With DFT (PBEsol), we obtain for CaPb4Te5 (I4/m) an onset of strong absorption (10 per μm) of 1.404 eV, a reflectance at 589 nm of 63.04 %, a refractive index at 589 nm of 5.437, an extinction coefficient at 589 nm of 4.173, a refractive index at 193 nm of 0.960 and an extinction coefficient at 193 nm of 1.556.

With hybrid DFT (HSE06), we obtain for Rb2LiAlH6 (Fm-3m) an onset of strong absorption (10 per μm) of 5.868 eV, a reflectance at 589 nm of 8.750 %, a refractive index at 589 nm of 1.840, an extinction coefficient at 589 nm of 0.000, a refractive index at 193 nm of 2.658 and an extinction coefficient at 193 nm of 1.169.

With DFT (PBEsol), we obtain for ZnN6 (C2) (at 2 GPa) an onset of strong absorption (10 per μm) of 3.775 eV, a reflectance at 589 nm of 14.51 %, a refractive index at 589 nm of 2.231, an extinction coefficient at 589 nm of 0.000, a refractive index at 193 nm of 0.883 and an extinction coefficient at 193 nm of 1.826.

Calculations on SiH4 (C2/c) with HSE06+D3 yield an onset of strong absorption (10 per μm) of 8.209 eV, a reflectance at 589 nm of 4.229 %, a refractive index at 589 nm of 1.518, an extinction coefficient at 589 nm of 0.000, a refractive index at 193 nm of 1.764 and an extinction coefficient at 193 nm of 0.000.

Calculations on AgP3O8 (C2/m) with hybrid DFT (HSE06) yield an onset of strong absorption (10 per μm) of 7.739 eV, a reflectance at 589 nm of 5.019 %, a refractive index at 589 nm of 1.577, an extinction coefficient at 589 nm of 0.000, a refractive index at 193 nm of 1.754 and an extinction coefficient at 193 nm of 0.039.

With Hartree-Fock, we obtain for CN2OSe2 (P212121) an onset of strong absorption (10 per μm) of 8.382 eV, a reflectance at 589 nm of 6.879 %, a refractive index at 589 nm of 1.711, an extinction coefficient at 589 nm of 0.000, a refractive index at 193 nm of 1.902 and an extinction coefficient at 193 nm of 0.000.

Calculations on cubic antiperovskite Ca3GeO (at 4 gigapascals) with B3LYP yield an onset of strong absorption (10 per μm) of 1.417 eV, a reflectance at 589 nm of 33.50 %, a refractive index at 589 nm of 3.334, an extinction coefficient at 589 nm of 1.127, a refractive index at 193 nm of 1.176 and an extinction coefficient at 193 nm of 2.006.

Calculations on InGaB2As4 (Cm) (at 5 gigapascals) with r²SCANh yield an onset of strong absorption (10 per μm) of 2.840 eV, a reflectance at 589 nm of 31.55 %, a refractive index at 589 nm of 3.557, an extinction coefficient at 589 nm of 0.148, a refractive index at 193 nm of 2.233 and an extinction coefficient at 193 nm of 3.074.

With hybrid DFT (HSE06), we obtain for Ba4Ga6O12S (I-43m) (fixed Sr4Ga6O12S cell) an onset of strong absorption (10 per μm) of 5.306 eV, a reflectance at 589 nm of 7.572 %, a refractive index at 589 nm of 1.759, an extinction coefficient at 589 nm of 0.000, a refractive index at 193 nm of 1.928 and an extinction coefficient at 193 nm of 0.411.

With mTASK, we obtain for CaCu2HfS4 (I222) (at 3 gigapascals) an onset of strong absorption (10 per μm) of 2.255 eV, a reflectance at 589 nm of 26.62 %, a refractive index at 589 nm of 3.102, an extinction coefficient at 589 nm of 0.288, a refractive index at 193 nm of 2.438 and an extinction coefficient at 193 nm of 1.425.

With DFT (r2SCAN), we obtain for nickel orthogermanate (Ni2GeO4) (Fd-3m) (at 2.5 gigapascals) an onset of strong absorption (10 per μm) of 2.823 eV, a reflectance at 589 nm of 15.58 %, a refractive index at 589 nm of 2.304, an extinction coefficient at 589 nm of 0.001, a refractive index at 193 nm of 2.024 and an extinction coefficient at 193 nm of 0.782.

With DFT (r2SCAN), we obtain for CsCdZn3As3 (Pmm2) an onset of strong absorption (10 per μm) of 2.022 eV, a reflectance at 589 nm of 38.05 %, a refractive index at 589 nm of 4.138, an extinction coefficient at 589 nm of 0.565, a refractive index at 193 nm of 0.963 and an extinction coefficient at 193 nm of 2.094.

With BEEF-vdW, we obtain for CaSn2S3 (P-3m1) (at 4.5 gigapascals) an onset of strong absorption (10 per μm) of 1.913 eV, a reflectance at 589 nm of 40.39 %, a refractive index at 589 nm of 4.378, an extinction coefficient at 589 nm of 0.676, a refractive index at 193 nm of 1.101 and an extinction coefficient at 193 nm of 2.000.

With r²SCAN+rVV10, we obtain for Sb2STe2 (P2/m) (-1% [010] uniaxial strain) an onset of strong absorption (10 per μm) of 0.932 eV, a reflectance at 589 nm of 61.59 %, a refractive index at 589 nm of 5.090, an extinction coefficient at 589 nm of 3.991, a refractive index at 193 nm of 1.013 and an extinction coefficient at 193 nm of 1.581.

With rev-vdW-DF2, we obtain for H4GeNCl3 (R3) (remark: doubtful: it relaxed to a cell whose proportions differ from the given one's by over 8%) an onset of strong absorption (10 per μm) of 2.558 eV, a reflectance at 589 nm of 17.70 %, a refractive index at 589 nm of 2.447, an extinction coefficient at 589 nm of 0.103, a refractive index at 193 nm of 1.755 and an extinction coefficient at 193 nm of 0.867.

With DD-RSH-CAM, we obtain for wolframite InTaO4 (P2/c) (+1% biaxial strain in the (010) plane) an onset of strong absorption (10 per μm) of 6.577 eV, a reflectance at 589 nm of 11.00 %, a refractive index at 589 nm of 1.992, an extinction coefficient at 589 nm of 0.000, a refractive index at 193 nm of 2.687 and an extinction coefficient at 193 nm of 0.048.

Calculations on CaZnCdTeO6 (R3) with hybrid DFT (HSE06) yield an onset of strong absorption (10 per μm) of 5.096 eV, a reflectance at 589 nm of 9.052 %, a refractive index at 589 nm of 1.861, an extinction coefficient at 589 nm of 0.000, a refractive index at 193 nm of 2.070 and an extinction coefficient at 193 nm of 0.379.

With HSE12, we obtain for Zn3Cd5Se4Te4 (Cm) an onset of strong absorption (10 per μm) of 3.305 eV, a reflectance at 589 nm of 21.15 %, a refractive index at 589 nm of 2.696, an extinction coefficient at 589 nm of 0.128, a refractive index at 193 nm of 2.532 and an extinction coefficient at 193 nm of 1.863.

With MS0, we obtain for LiBSe2 (I-42d) an onset of strong absorption (10 per μm) of 4.460 eV, a reflectance at 589 nm of 18.34 %, a refractive index at 589 nm of 2.498, an extinction coefficient at 589 nm of 0.000, a refractive index at 193 nm of 3.032 and an extinction coefficient at 193 nm of 2.117.

With HLE17, we obtain for chalcopyrite MgSiAs2 (I-42d) an onset of strong absorption (10 per μm) of 2.615 eV, a reflectance at 589 nm of 29.54 %, a refractive index at 589 nm of 3.380, an extinction coefficient at 589 nm of 0.070, a refractive index at 193 nm of 1.708 and an extinction coefficient at 193 nm of 2.393.

With LC-ωPBE, we obtain for ditantalum pentoxide (Ta2O5) (Pnma) (fixed V2O5 cell) an onset of strong absorption (10 per μm) of 10.81 eV, a reflectance at 589 nm of 7.630 %, a refractive index at 589 nm of 1.763, an extinction coefficient at 589 nm of 0.000, a refractive index at 193 nm of 1.871 and an extinction coefficient at 193 nm of 0.000. In experiments on unstrained Ta2O5 (phase not stated), the refractive index is 2.28 (at 400 nm).

With r²SCAN+D3(BJ), we obtain for AuC6F5 (Cmcm) an onset of strong absorption (10 per μm) of 2.695 eV, a reflectance at 589 nm of 14.21 %, a refractive index at 589 nm of 2.210, an extinction coefficient at 589 nm of 0.000, a refractive index at 193 nm of 1.183 and an extinction coefficient at 193 nm of 0.503.

Calculations on double perovskite Sr2AlTaO6 (Fm-3m) (+1.5% biaxial strain in the (110) plane, other dimensions held) with DFT (r2SCAN) yield an onset of strong absorption (10 per μm) of 4.798 eV, a reflectance at 589 nm of 12.65 %, a refractive index at 589 nm of 2.104, an extinction coefficient at 589 nm of 0.000, a refractive index at 193 nm of 1.676 and an extinction coefficient at 193 nm of 0.721.

With DFT (r2SCAN), we obtain for ilmenite-type CuVO3 (R-3) an onset of strong absorption (10 per μm) of 0.904 eV, a reflectance at 589 nm of 54.84 %, a refractive index at 589 nm of 2.369, an extinction coefficient at 589 nm of 3.104, a refractive index at 193 nm of 2.069 and an extinction coefficient at 193 nm of 0.585.

Calculations on silver indium ditelluride (AgInTe2) (Pna21) with mBJ yield an onset of strong absorption (10 per μm) of 2.032 eV, a reflectance at 589 nm of 30.67 %, a refractive index at 589 nm of 3.368, an extinction coefficient at 589 nm of 0.594, a refractive index at 193 nm of 1.387 and an extinction coefficient at 193 nm of 1.956. In experiments on AgInTe2 (chalcopyrite, I-42d), the refractive index is 3.4.

With DFT (r2SCAN), we obtain for Pb5Ge3O8 (I4mm) an onset of strong absorption (10 per μm) of 2.850 eV, a reflectance at 589 nm of 24.50 %, a refractive index at 589 nm of 2.954, an extinction coefficient at 589 nm of 0.127, a refractive index at 193 nm of 1.697 and an extinction coefficient at 193 nm of 1.482.

Calculations on Lu2Ge2O5 (P-3m1) with SCAN0 yield an onset of strong absorption (10 per μm) of 2.756 eV, a reflectance at 589 nm of 20.06 %, a refractive index at 589 nm of 2.622, an extinction coefficient at 589 nm of 0.000, a refractive index at 193 nm of 2.966 and an extinction coefficient at 193 nm of 1.341.

With DFT (r2SCAN), we obtain for RbKCdO2 (I4mm) (+3% biaxial strain in the (001) plane) an onset of strong absorption (10 per μm) of 3.221 eV, a reflectance at 589 nm of 10.81 %, a refractive index at 589 nm of 1.980, an extinction coefficient at 589 nm of 0.002, a refractive index at 193 nm of 1.359 and an extinction coefficient at 193 nm of 0.557.

With DD-PBE0, we obtain for chalcopyrite magnesium silicon diphosphide (+0.5% [100] uniaxial strain) an onset of strong absorption (10 per μm) of 3.365 eV, a reflectance at 589 nm of 25.52 %, a refractive index at 589 nm of 3.042, an extinction coefficient at 589 nm of 0.000, a refractive index at 193 nm of 1.919 and an extinction coefficient at 193 nm of 2.659.

With PBE0, we obtain for CaMgGe (P-62m) (remark: doubtful: the run may have ended in a false, metastable or unconverged electronic or spin state) an onset of strong absorption (10 per μm) of 1.731 eV, a reflectance at 589 nm of 59.03 %, a refractive index at 589 nm of 5.749, an extinction coefficient at 589 nm of 3.252, a refractive index at 193 nm of 0.985 and an extinction coefficient at 193 nm of 1.932.

Calculations on HfZrMo4O16 (C2) (-1% equibiaxial strain in (001)) with DFT (r2SCAN) yield an onset of strong absorption (10 per μm) of 3.703 eV, a reflectance at 589 nm of 17.33 %, a refractive index at 589 nm of 2.426, an extinction coefficient at 589 nm of 0.000, a refractive index at 193 nm of 2.064 and an extinction coefficient at 193 nm of 1.193.

Calculations on beta-plumbous oxide (uniaxial [010] strain of +2%, laterally clamped) with DD-RSH-CAM yield an onset of strong absorption (10 per μm) of 3.877 eV, a reflectance at 589 nm of 17.99 %, a refractive index at 589 nm of 2.473, an extinction coefficient at 589 nm of 0.000, a refractive index at 193 nm of 2.006 and an extinction coefficient at 193 nm of 1.708. Measurements on unstrained PbO (Pbcm) find a refractive index of 2.61 (mineral optics).